Relaxed structures from a DFT study of Cr on Al's site in AlSb (F-43m)

They can include metastable forms and reference structures, such as a clean host or a free molecule. Learned potentials proposed many of the starting structures, and made any amorphous part.

A periodic cell (Al26CrSb27, net moment 3 μB), relaxed in DD-RSH-CAM:
54
Lattice="9.2372 0 -9.2372 0 9.2372 -9.2372 9.2372 9.2372 0" pbc="T T T"
Al 12.316 12.299 -18.435
Sb 10.852 10.739 -16.854
Sb 13.859 13.864 -16.933
Sb 16.891 16.929 -16.897
Al 9.237 6.178 -15.384
Al 9.278 12.301 -15.392
Al 15.4 12.327 -15.398
Sb 13.854 10.807 -13.857
Sb 10.781 13.864 -13.852
Sb 16.935 13.863 -13.856
Sb 13.858 16.924 -13.855
Sb 10.788 7.696 -13.838
Sb 7.713 10.792 -13.842
Al 12.298 6.129 -12.3
Al 6.168 6.159 -12.305
Al 9.242 9.235 -12.307
Al 12.314 12.326 -12.31
Al 18.439 12.295 -12.314
Sb 16.861 10.721 -10.853
Sb 10.766 4.572 -10.767
Sb 7.709 7.694 -10.764
Sb 13.837 7.693 -10.79
Sb 4.63 10.79 -10.761
Sb 10.773 10.789 -10.772
Sb 7.699 13.879 -10.778
Sb 13.857 13.862 -10.774
Sb 10.815 16.926 -10.822
Al 15.399 12.293 -9.269
Cr 9.241 0.056 -9.237
Al 9.238 6.129 -9.234
Al 3.088 6.177 -9.233
Al 15.384 6.174 -9.24
Al 6.166 9.233 -9.231
Al 12.31 9.235 -9.243
Al 9.236 12.334 -9.237
Sb 7.707 4.572 -7.705
Sb 4.636 7.695 -7.684
Sb 10.768 7.697 -7.707
Sb 7.701 10.787 -7.7
Sb 13.844 10.788 -7.707
Sb 10.775 13.878 -7.697
Al 3.072 3.092 -6.162
Al 6.173 6.129 -6.173
Al 12.31 6.16 -6.166
Al 9.231 9.233 -6.164
Al 6.145 0.051 -6.139
Al 3.127 9.231 -6.108
Sb 4.618 4.617 -4.617
Sb 7.683 7.694 -4.635
Sb 10.765 10.787 -4.63
Al 3.097 0.049 -3.094
Al 6.164 3.091 -3.071
Al 9.238 6.173 -3.095
Al 6.103 9.227 -3.131

A periodic cell (Al26CrSb27, charge -2, net moment 5 μB), relaxed in DD-RSH-CAM:
54
Lattice="9.2372 0 -9.2372 0 9.2372 -9.2372 9.2372 9.2372 0" pbc="T T T"
Al 12.294 12.291 -18.428
Al 15.404 15.41 -18.415
Sb 10.761 10.777 -16.95
Sb 13.846 13.843 -16.947
Sb 16.903 16.923 -16.899
Al 12.286 9.296 -15.424
Al 9.283 12.291 -15.417
Al 15.382 12.315 -15.383
Al 12.318 15.374 -15.393
Al 18.418 15.408 -15.402
Al 15.396 18.431 -15.393
Sb 10.774 7.704 -13.879
Sb 7.688 10.787 -13.868
Sb 13.852 10.756 -13.858
Sb 10.764 13.843 -13.866
Sb 13.857 16.925 -13.856
Sb 16.944 13.845 -13.848
Al 12.31 6.183 -12.306
Al 9.235 9.239 -12.333
Al 15.421 9.299 -12.289
Al 6.17 12.329 -12.304
Al 12.326 12.315 -12.33
Al 18.43 12.298 -12.295
Al 9.296 15.408 -12.306
Al 15.396 15.377 -12.316
Al 12.321 18.43 -12.316
Sb 10.784 4.607 -10.781
Sb 7.699 7.7 -10.775
Sb 13.881 7.707 -10.77
Sb 4.606 10.788 -10.785
Sb 10.774 10.78 -10.774
Sb 16.939 10.791 -10.769
Sb 13.863 13.845 -10.768
Sb 7.701 13.893 -10.771
Sb 10.816 16.919 -10.811
Al 15.414 12.299 -9.279
Al 12.311 15.406 -9.291
Al 9.238 6.138 -9.235
Al 6.142 9.239 -9.238
Al 12.333 9.242 -9.232
Al 9.239 12.338 -9.235
Cr 9.23 18.416 -9.25
Sb 7.692 4.607 -7.688
Sb 4.596 7.703 -7.698
Sb 10.777 7.7 -7.697
Sb 7.7 10.78 -7.698
Sb 13.871 10.789 -7.686
Sb 10.776 13.892 -7.697
Al 6.168 6.183 -6.161
Al 12.308 12.328 -6.163
Al 9.242 9.241 -6.139
Sb 4.62 4.637 -4.615
Sb 7.703 7.707 -4.59
Sb 10.787 10.788 -4.6

A periodic cell (Al26CrSb27, charge +3), relaxed in DD-RSH-CAM:
54
Lattice="9.2372 0 -9.2372 0 9.2372 -9.2372 9.2372 9.2372 0" pbc="T T T"
Al 15.393 15.402 -18.453
Sb 10.61 10.641 -17.057
Sb 13.831 13.81 -16.943
Sb 16.905 16.864 -16.77
Al 12.259 9.295 -15.455
Al 15.395 12.326 -15.403
Sb 13.833 10.769 -13.888
Sb 10.767 13.805 -13.879
Sb 16.932 13.835 -13.855
Sb 10.801 7.72 -13.824
Sb 7.692 10.803 -13.82
Sb 13.846 16.897 -13.85
Al 6.174 6.162 -12.305
Al 12.352 6.206 -12.298
Al 9.226 9.265 -12.31
Al 15.395 9.287 -12.329
Al 12.305 12.32 -12.314
Sb 10.807 4.648 -10.76
Sb 7.694 7.688 -10.771
Sb 13.893 7.717 -10.758
Sb 4.628 10.799 -10.754
Sb 10.776 10.76 -10.766
Sb 16.953 10.858 -10.847
Sb 13.863 13.831 -10.791
Sb 7.713 13.865 -10.758
Sb 10.849 16.904 -10.845
Al 12.243 3.04 -9.217
Al 6.176 3.104 -9.189
Al 3.12 6.159 -9.192
Al 9.235 6.184 -9.234
Al 6.161 9.263 -9.242
Al 12.316 9.256 -9.226
Al 9.239 12.334 -9.232
Sb 7.708 4.633 -7.673
Sb 4.624 7.713 -7.677
Sb 10.786 7.679 -7.695
Sb 7.709 10.758 -7.698
Sb 13.865 10.768 -7.701
Sb 10.789 13.845 -7.702
Al 9.236 3.043 -6.201
Al 3.104 3.098 -6.165
Al 12.302 6.146 -6.158
Al 9.248 9.256 -6.153
Al 6.135 0.056 -6.095
Al 0.083 6.133 -6.09
Al 6.166 6.194 -6.142
Sb 4.617 4.633 -4.615
Sb 7.711 7.701 -4.609
Sb 10.8 10.781 -4.643
Al 3.129 0.064 -3.099
Al 0.084 3.134 -3.098
Al 6.154 3.136 -3.06
Al 9.235 6.149 -3.101
Cr 9.049 9.03 -0.132

A periodic cell (Al26CrSb27, charge +3, net moment 2 μB), relaxed in DD-RSH-CAM:
54
Lattice="9.2372 0 -9.2372 0 9.2372 -9.2372 9.2372 9.2372 0" pbc="T T T"
Sb 10.699 10.724 -17.008
Sb 13.832 13.814 -16.944
Sb 16.819 16.812 -16.788
Al 12.273 9.291 -15.436
Sb 13.832 10.767 -13.884
Sb 10.765 13.812 -13.878
Sb 13.851 16.895 -13.851
Sb 10.79 7.716 -13.846
Sb 7.706 10.791 -13.834
Sb 16.928 13.828 -13.846
Al 6.172 6.158 -12.302
Al 12.332 6.205 -12.305
Al 9.231 9.265 -12.302
Al 15.381 9.286 -12.336
Al 12.307 12.321 -12.321
Sb 10.902 16.827 -10.886
Sb 10.796 4.637 -10.772
Sb 7.699 7.684 -10.77
Sb 13.872 7.71 -10.768
Sb 4.636 10.797 -10.769
Sb 10.782 10.761 -10.764
Sb 16.895 10.845 -10.824
Sb 13.86 13.829 -10.786
Sb 7.712 13.852 -10.761
Cr 9.161 18.337 -9.296
Al 6.162 3.104 -9.198
Al 12.276 3.064 -9.239
Al 3.123 6.145 -9.192
Al 9.241 6.183 -9.231
Al 6.162 9.268 -9.24
Al 12.324 9.264 -9.219
Al 9.247 12.334 -9.228
Sb 7.7 4.631 -7.684
Sb 4.624 7.712 -7.687
Sb 10.789 7.68 -7.693
Sb 7.708 10.763 -7.696
Sb 13.853 10.785 -7.683
Sb 10.787 13.847 -7.691
Al 9.228 3.063 -6.191
Al 12.307 6.146 -6.163
Al 9.257 9.263 -6.159
Al 6.157 12.325 -6.167
Al 6.133 0.06 -6.106
Al 3.096 3.109 -6.146
Al 0.059 6.137 -6.103
Al 6.168 6.205 -6.148
Sb 4.63 4.638 -4.612
Sb 7.708 7.714 -4.61
Sb 10.79 10.783 -4.627
Al 3.121 0.064 -3.099
Al 0.052 3.108 -3.079
Al 6.165 3.121 -3.068
Al 9.219 6.138 -3.116
Al 6.124 6.138 -0.014

A periodic cell (Al26CrSb27, charge -3), relaxed in DD-RSH-CAM:
54
Lattice="9.2372 0 -9.2372 0 9.2372 -9.2372 9.2372 9.2372 0" pbc="T T T"
Al 12.314 12.316 -18.438
Al 15.434 15.41 -18.442
Sb 16.959 16.966 -16.951
Sb 10.813 10.792 -16.913
Sb 13.859 13.884 -16.942
Al 9.29 12.317 -15.411
Al 15.393 12.322 -15.391
Al 18.445 15.401 -15.428
Al 15.419 18.456 -15.413
Sb 10.782 7.699 -13.88
Sb 7.709 10.799 -13.869
Sb 13.862 10.772 -13.866
Sb 10.787 13.888 -13.872
Sb 16.941 13.882 -13.853
Sb 13.864 16.965 -13.864
Al 6.171 6.161 -12.319
Al 9.253 9.233 -12.334
Al 6.179 12.32 -12.311
Al 12.332 12.322 -12.339
Al 18.441 12.313 -12.313
Al 9.285 15.409 -12.296
Al 12.309 18.457 -12.314
Sb 10.79 4.621 -10.789
Sb 7.708 7.725 -10.779
Sb 13.882 7.701 -10.783
Sb 4.618 10.797 -10.781
Sb 10.792 10.8 -10.797
Sb 16.92 10.783 -10.81
Sb 7.712 13.893 -10.776
Sb 13.871 13.878 -10.786
Sb 10.775 16.966 -10.77
Al 12.329 9.235 -9.26
Al 15.419 12.312 -9.288
Al 12.297 15.401 -9.283
Cr 9.25 0.038 -9.24
Al 9.244 6.148 -9.247
Al 6.155 9.233 -9.236
Al 9.242 12.314 -9.249
Sb 7.702 4.621 -7.701
Sb 4.611 7.697 -7.708
Sb 10.777 7.725 -7.714
Sb 7.692 10.801 -7.699
Sb 13.873 10.791 -7.714
Sb 10.775 13.886 -7.716
Al 6.173 6.161 -6.17
Al 12.318 6.164 -6.173
Al 3.081 9.245 -6.171
Al 9.231 9.236 -6.161
Al 12.31 12.314 -6.183
Sb 4.624 4.623 -4.629
Sb 7.707 7.701 -4.609
Sb 10.778 10.796 -4.623
Al 3.082 6.162 -3.082
Al 6.172 9.249 -3.085

A periodic cell (Al26CrSb27, charge +3, net moment 2 μB), relaxed in DD-RSH-CAM:
54
Lattice="9.2372 0 -9.2372 0 9.2372 -9.2372 9.2372 9.2372 0" pbc="T T T"
Sb 10.74 10.767 -16.977
Sb 13.846 13.821 -16.939
Sb 16.825 16.826 -16.821
Al 12.292 9.303 -15.42
Sb 10.782 7.717 -13.863
Sb 13.851 10.771 -13.863
Sb 10.774 13.82 -13.869
Sb 13.856 16.901 -13.855
Sb 7.7 10.788 -13.849
Sb 16.937 13.829 -13.847
Al 6.168 6.151 -12.307
Al 12.319 6.208 -12.319
Al 9.224 9.262 -12.315
Al 15.4 9.293 -12.309
Al 12.309 12.321 -12.313
Sb 10.896 16.827 -10.874
Sb 10.79 4.638 -10.781
Sb 7.693 7.681 -10.78
Sb 13.866 7.709 -10.779
Sb 4.631 10.79 -10.775
Sb 10.775 10.755 -10.773
Sb 16.922 10.823 -10.782
Sb 7.706 13.844 -10.774
Sb 13.863 13.828 -10.776
Al 12.294 3.084 -9.251
Cr 9.21 18.351 -9.263
Al 6.164 3.1 -9.191
Al 3.12 6.14 -9.183
Al 9.236 6.183 -9.236
Al 6.16 9.263 -9.247
Al 12.316 9.257 -9.226
Al 9.238 12.326 -9.236
Sb 7.696 4.637 -7.68
Sb 4.619 7.715 -7.685
Sb 10.784 7.676 -7.691
Sb 7.703 10.755 -7.697
Sb 13.842 10.781 -7.692
Sb 10.774 13.84 -7.696
Al 3.082 3.101 -6.15
Al 9.229 3.081 -6.182
Al 12.31 6.148 -6.163
Al 9.25 9.257 -6.155
Al 6.163 12.323 -6.162
Al 6.129 0.057 -6.124
Al 0.043 6.141 -6.121
Al 6.161 6.208 -6.146
Sb 4.618 4.632 -4.618
Sb 7.703 7.71 -4.6
Sb 10.781 10.779 -4.623
Al 3.116 0.055 -3.103
Al 0.036 3.097 -3.069
Al 6.158 3.112 -3.081
Al 9.219 6.141 -3.108
Al 6.125 6.139 -0.032

A periodic cell (Al26CrSb27, charge -3, net moment 4 μB), relaxed in DD-RSH-CAM:
54
Lattice="9.2372 0 -9.2372 0 9.2372 -9.2372 9.2372 9.2372 0" pbc="T T T"
Al 12.3 12.299 -18.427
Al 15.404 15.402 -18.421
Sb 10.776 10.788 -16.935
Sb 13.848 13.854 -16.939
Sb 16.906 16.92 -16.899
Al 12.297 9.285 -15.414
Al 9.284 12.298 -15.412
Al 15.381 12.311 -15.382
Al 12.312 15.379 -15.398
Al 18.427 15.399 -15.401
Al 15.396 18.436 -15.392
Sb 10.781 7.704 -13.876
Sb 7.698 10.787 -13.863
Sb 13.853 10.769 -13.858
Sb 10.771 13.854 -13.863
Sb 16.938 13.857 -13.851
Sb 13.856 16.926 -13.855
Al 12.314 6.169 -12.309
Al 9.247 9.23 -12.327
Al 15.412 9.288 -12.298
Al 6.17 12.319 -12.303
Al 12.329 12.312 -12.33
Al 18.427 12.303 -12.304
Al 9.29 15.402 -12.306
Al 15.4 15.38 -12.312
Al 12.317 18.434 -12.315
Sb 10.782 4.612 -10.783
Sb 7.703 7.71 -10.772
Sb 13.88 7.706 -10.777
Sb 4.609 10.786 -10.776
Sb 10.781 10.79 -10.778
Sb 16.926 10.802 -10.783
Sb 7.703 13.885 -10.771
Sb 13.86 13.858 -10.773
Sb 10.811 16.919 -10.803
Al 15.406 12.305 -9.281
Al 12.311 15.398 -9.282
Al 9.237 6.135 -9.238
Al 6.146 9.229 -9.229
Al 12.331 9.231 -9.244
Al 9.239 12.318 -9.235
Cr 9.228 18.443 -9.245
Sb 7.692 4.614 -7.691
Sb 4.599 7.704 -7.693
Sb 10.772 7.71 -7.703
Sb 7.695 10.789 -7.694
Sb 13.866 10.787 -7.695
Sb 10.776 13.881 -7.697
Al 6.166 6.169 -6.16
Al 12.309 12.317 -6.163
Al 9.23 9.23 -6.145
Sb 4.621 4.632 -4.616
Sb 7.697 7.707 -4.593
Sb 10.777 10.786 -4.607

A periodic cell (Al26CrSb27, charge -1, net moment 4 μB), relaxed in HSE06:
54
Lattice="9.2372 0 -9.2372 0 9.2372 -9.2372 9.2372 9.2372 0" pbc="T T T"
Al 15.401 15.388 -18.455
Al 12.301 12.316 -18.436
Sb 10.79 10.798 -16.912
Sb 13.851 13.859 -16.936
Sb 16.964 16.872 -16.934
Al 12.3 9.275 -15.401
Al 9.273 12.319 -15.399
Al 15.384 12.316 -15.384
Al 12.319 15.391 -15.388
Al 18.467 15.379 -15.38
Al 15.431 18.451 -15.419
Sb 10.778 7.703 -13.859
Sb 7.707 10.78 -13.867
Sb 13.852 10.766 -13.853
Sb 10.775 13.859 -13.852
Sb 16.93 13.861 -13.85
Sb 13.851 16.953 -13.85
Al 12.319 6.169 -12.308
Al 9.236 9.236 -12.314
Al 15.411 9.274 -12.311
Al 6.151 12.302 -12.321
Al 12.325 12.318 -12.318
Al 18.445 12.324 -12.318
Al 9.244 15.388 -12.321
Al 15.387 15.392 -12.31
Sb 10.782 4.614 -10.782
Sb 7.696 7.697 -10.769
Sb 13.879 7.704 -10.776
Sb 4.597 10.784 -10.769
Sb 10.779 10.781 -10.771
Sb 16.928 10.804 -10.813
Sb 7.685 13.853 -10.787
Sb 13.852 13.861 -10.766
Sb 10.744 16.896 -10.766
Al 15.415 12.313 -9.28
Al 12.301 15.397 -9.253
Al 9.238 6.143 -9.236
Al 6.144 9.238 -9.235
Al 12.327 9.232 -9.238
Cr 18.457 9.243 -9.228
Al 9.233 12.325 -9.237
Sb 7.695 4.609 -7.696
Sb 4.597 7.704 -7.698
Sb 10.778 7.695 -7.698
Sb 7.692 10.783 -7.698
Sb 13.884 10.774 -7.712
Sb 10.784 13.851 -7.689
Al 6.156 6.165 -6.171
Al 9.234 9.235 -6.157
Al 12.329 12.3 -6.166
Sb 4.617 4.624 -4.622
Sb 7.692 7.699 -4.616
Sb 10.769 10.786 -4.618
Al 12.277 9.228 -3.052

A periodic cell (Al26CrSb27, charge +1, atomic moments summing to 2.3 μB), relaxed in r2SCAN+rVV10:
54
Lattice="9.2372 0 -9.2372 0 9.2372 -9.2372 9.2372 9.2372 0" pbc="T T T"
Sb 10.722 10.737 -16.994
Sb 13.834 13.831 -16.938
Sb 16.892 16.913 -16.892
Al 9.256 6.155 -15.369
Al 12.302 9.248 -15.411
Sb 13.848 10.781 -13.863
Sb 10.774 13.832 -13.877
Sb 13.857 16.921 -13.854
Sb 10.776 7.714 -13.849
Sb 7.702 10.782 -13.839
Sb 16.939 13.838 -13.836
Al 6.171 6.158 -12.302
Al 12.323 6.172 -12.317
Al 9.239 9.242 -12.304
Al 15.398 9.253 -12.312
Al 12.316 12.317 -12.314
Sb 10.776 4.638 -10.776
Sb 7.702 7.703 -10.773
Sb 13.852 7.718 -10.774
Sb 4.638 10.783 -10.774
Sb 10.776 10.79 -10.774
Sb 13.873 13.838 -10.771
Sb 7.707 13.867 -10.767
Sb 10.823 16.911 -10.815
Sb 16.969 10.758 -10.739
Cr 9.221 18.352 -9.255
Al 6.174 3.074 -9.202
Al 3.106 6.154 -9.211
Al 9.237 6.169 -9.234
Al 6.172 9.242 -9.234
Al 12.306 9.244 -9.236
Al 9.239 12.321 -9.234
Sb 7.7 4.636 -7.694
Sb 4.629 7.713 -7.694
Sb 10.776 7.705 -7.698
Sb 7.702 10.789 -7.696
Sb 13.841 10.784 -7.697
Sb 10.77 13.869 -7.701
Al 3.076 3.099 -6.157
Al 9.214 3.063 -6.178
Al 12.307 6.157 -6.168
Al 9.238 9.243 -6.165
Al 6.161 12.317 -6.157
Al 6.141 0.045 -6.136
Al 6.161 6.172 -6.147
Sb 4.62 4.631 -4.618
Sb 7.703 7.718 -4.616
Sb 10.775 10.782 -4.629
Al 3.101 0.045 -3.094
Al 0.029 3.073 -3.06
Al 6.164 3.102 -3.075
Al 9.226 6.149 -3.102
Al 3.059 3.065 -0.03
Al 6.132 6.15 -0.017

A periodic cell (Al26CrSb27, charge -1, net moment 4 μB), relaxed in DD-RSH-CAM:
54
Lattice="9.2372 0 -9.2372 0 9.2372 -9.2372 9.2372 9.2372 0" pbc="T T T"
Al 12.307 12.312 -18.442
Al 15.396 15.397 -18.448
Sb 10.813 10.819 -16.889
Sb 13.852 13.854 -16.944
Sb 16.947 16.872 -16.919
Al 12.309 9.272 -15.389
Al 9.265 12.314 -15.39
Al 15.384 12.318 -15.385
Al 12.321 15.385 -15.388
Al 18.453 15.384 -15.371
Al 15.424 18.437 -15.413
Sb 10.78 7.701 -13.858
Sb 7.696 10.778 -13.859
Sb 10.773 13.853 -13.85
Sb 13.858 10.768 -13.849
Sb 16.933 13.85 -13.844
Sb 13.853 16.952 -13.847
Al 12.311 6.16 -12.307
Al 9.237 9.235 -12.316
Al 15.403 9.262 -12.317
Al 6.159 12.318 -12.31
Al 12.326 12.316 -12.315
Al 18.458 12.318 -12.325
Al 15.39 15.387 -12.309
Al 12.284 18.454 -12.299
Sb 10.778 4.606 -10.777
Sb 7.696 7.698 -10.768
Sb 13.868 7.699 -10.779
Sb 4.604 10.781 -10.777
Sb 10.776 10.781 -10.771
Sb 16.915 10.816 -10.838
Sb 7.697 13.871 -10.774
Sb 13.86 13.852 -10.763
Sb 10.756 16.899 -10.789
Al 15.413 12.3 -9.27
Al 12.306 15.403 -9.264
Cr 9.23 0.019 -9.229
Al 9.238 6.141 -9.235
Al 6.144 9.237 -9.233
Al 12.327 9.234 -9.236
Al 9.234 12.326 -9.235
Sb 7.698 4.599 -7.698
Sb 4.596 7.704 -7.694
Sb 10.78 7.693 -7.698
Sb 7.691 10.783 -7.697
Sb 13.877 10.774 -7.699
Sb 10.768 13.88 -7.7
Al 6.154 6.154 -6.179
Al 9.236 9.235 -6.158
Al 12.316 12.322 -6.182
Sb 4.614 4.623 -4.623
Sb 7.686 7.695 -4.628
Sb 10.782 10.788 -4.63
Al 9.246 6.155 -3.092
